[r2SCAN+rVV10] Ba2Zn2P3 (No. 12): total magnetic moment per atom = 0.00 μB per atom
[r2SCAN+rVV10] Sr3Au2 (R-3): total magnetic moment per atom = 0.00 μB per atom
[HSE06 hybrid DFT] ordered BeGe0.5Si0.5P2 (No. 82): total magnetic moment per atom = 0.00 μB per atom
[r2SCAN0] Ba24Sr11CuO36 (No. 6) (remark: the magnetic order is undecided): total magnetic moment per atom = 0.01 μB per atom
[r2SCAN meta-GGA] Li2Sr2Zn15 (No. 166): total magnetic moment per atom = 0.00 μB per atom
[r2SCAN meta-GGA] SrMg2Cd9 (I41/amd): total magnetic moment per atom = 0.00 μB per atom
[r2SCAN meta-GGA] BiCuOTe (P4/nmm): total magnetic moment per atom = 0.00 μB per atom
[r2SCAN+U] pyrochlore Y2Mn2O7: total magnetic moment per atom = 0.55 μB per atom [experimental value: saturation moment per atom = 0.4818 μB (powder, 5 K, magnetization versus field)]